DFT results

PBE run on Ti2Ru3RhAl2 in I-4m2, neutral Rh vacancy, 32-atom cell, from the pure elements finished: formation energy = 2.80 eV
PBEsol run on Cd3Mg2ZnS4Se2 in P3m1 finished: volume = 24.3 Å³ per atom
PBE run on Nb2CO in P-6m2, (11-20) surface, 7.5 Å film finished: surface energy = 2.48 J/m²
PBEsol run on ordered Sn0.25Ge0.625Si0.125 in No. 156, neutral germanium vacancy (site 5 of 5), under -2.4% of biaxial strain in the (0001) plane, 32-atom cell, from the pure elements (remark: doubtful) finished: formation energy = 0.87 eV
LDA run on Au-Cu-Sn compound AuCuSn2 in No. 44 (remark: doubtful: it includes the strain energy of another functional's geometry) finished: formation energy = -0.15 eV per atom
PBEsol run on ordered Ta0.75Nb0.25S2, arsenic dopant on a sulfur site (next to 1 Nb and 2 Ta) in a sheet, 1 in 24 finished: lattice constant a = 6.597 Å, height between the outermost atoms = 3.472 Å, mean distance from the doped site to its 3 nearest neighbours = 2.652 Å, change in area per atom = -0.320 %
PET-OMat-S (machine-learned potential) run on monoclinic CoGe in C2/m, (100) surface, 11.4 Å film finished: surface energy = 1.66 J/m²
WC run on Pd3AgCu2Sn2 in Pm finished: formation energy = -0.25 eV per atom
LDA run on zirconium titanium nitride (Zr2TiN3) in No. 71, oxygen dopant on a nitrogen site (site 1 of 2), 6.67% O finished: density of states within about 0.4 eV of the Fermi level = 0.393 states/eV per atom
MACE-MPA-0 (machine-learned potential) run on lithium alanate in No. 35, neutral hydrogen vacancy (site 1 of 2), under +0.75% of biaxial strain in the (110) plane, 48-atom cell, from the pure elements finished: formation energy = 0.60 eV
LDA run on Cs-Y compound CsY, (10-10)-oriented slab, about 8 Å thick, with Na for the outermost Cs finished: work function = 2.26 eV
LDA run on lanthanum lutetium oxide (La3LuO6) in No. 8, (010) facet, 5.8 Å film (remark: doubtful: the cell's symmetry or starting geometry may have kept it from a lower structure) finished: ionization potential = 4.11 eV
PBEsol run on lithium metagallate in No. 92, (001) facet, 6.4 Å film finished: mean distance to the nearest neighbour = 1.821 Å, distance between the film's outermost nuclei = 5.025 Å, shortest distance between two atoms = 1.742 Å
LAK run on ZrRuP in Pnma finished: density of states within about 0.4 eV of the Fermi level = 0.500 states/eV per atom
rVV10 run on barium thorium bromide (BaThBr6) in No. 51, neutral copper interstitial, 32-atom cell finished: net spin moment of the cell = 1 μB, largest spin moment on one atom = 0.202 μB
optB86b-vdW run on titanium molybdenum telluride (TiMoTe4), bismuth dopant on a titanium site in a sheet, 25% Bi finished: density of states within about 0.4 eV of the Fermi level = 0.611 states/eV per atom
LDA run on indium gallium aluminum nitride (InGa2Al3N6) in No. 157 finished: formation energy = -1.16 eV per atom
PBE run on Cs2Tl2Cl3F3 in No. 160, neutral chlorine vacancy, 30-atom cell finished: computed widest gap near the Fermi level = 1.646 eV, computed gap between filled and empty levels = 0.109 eV
PBEsol run on half-Heusler TiPtSn in F-43m finished: volume = 19.4 Å³ per atom [measured: volume = 19.48 Å³/atom (diffraction)]
PET-OMAD-S (machine-learned potential) run on In2NP in No. 160 finished: formation energy = 0.06 eV per atom
PBE run on ordered In0.75Ga0.25N in No. 156 finished: lattice constant a = 3.494 Å, lattice constant c = 11.38 Å
LDA run on titanium tantalum niobium nitride (TiTaNbN3) in No. 25, neutral tantalum vacancy, 24-atom cell finished: density of states within about 0.4 eV of the Fermi level = 0.349 states/eV per atom
optB88-vdW run on ordered Ga0.25Al0.75Sb0.5As0.5 in No. 38 (remark: doubtful: it includes the strain energy of another functional's geometry) finished: formation energy = -0.36 eV per atom
LDA run on ordered In0.6Al0.4P0.4As0.6 in No. 8, neutral aluminum vacancy (site 2 of 2), 30-atom cell, from the pure elements (remark: doubtful: it includes the strain energy of another functional's geometry) finished: formation energy = 4.38 eV